Calculated properties

Within DFT-HSE06, YNiBi (P63/mmc) is found to have a ΔHf of -0.7 eV per atom. Within DFT-HSE06, ScIr2Ga (Fm-3m) (-2% biaxial strain in the (110) plane) is found to have a calculated VBM–CBM gap of 0.0 eV. Zr4CdGa (I422, no. 97) (+1% axial strain in the [110] direction) was studied in DFT-HSE06, where its density of electronic states g(E) within roughly 0.2 eV on either side of the Fermi level equals 0.614 states/eV per atom, its elastic strain energy equals 0.899 meV atom⁻¹ and its uniaxial stress (tension positive) equals 1.317 GPa. Within DFT-HSE06, Y3FeSb (Pm-3m, no. 221) is found to have a frequency of the lowest Γ-point optical mode (negative values denote imaginary frequencies) of 73.40 1/cm. Within DSH, beta-GaS (P63/mmc) (+2.4% shear strain between [1-100] and [0001]) is found to have a calculated Eg (direct) of 3.306 eV. In the lab, unstrained GaS (P63/mmc) shows a smallest direct gap of 2.83 eV (single crystal, 298 K, E0 reflection peak at zone centre, possibly excitonic, same for both polarizations). SiP (C2/m) (+3% uniaxial strain along [010], other dimensions held) was studied in r2SCAN+D3(BJ), where its calculated Eg (direct) equals 1.069 eV. Measurements on unstrained SiP (Cmc21) find a band gap of 1.71 eV. Within DFT-HSE06, Al7P3As3Sb (R3m, no. 160) (in the unit cell of Ga7P3As3Sb) is found to have a calculated VBM–CBM gap of 0.7 eV. Cd3S2Se (R3m, no. 160) was studied in DFT-r2SCAN (remark: without LO-TO splitting), where its top zone-centre optical mode equals 291 1/cm.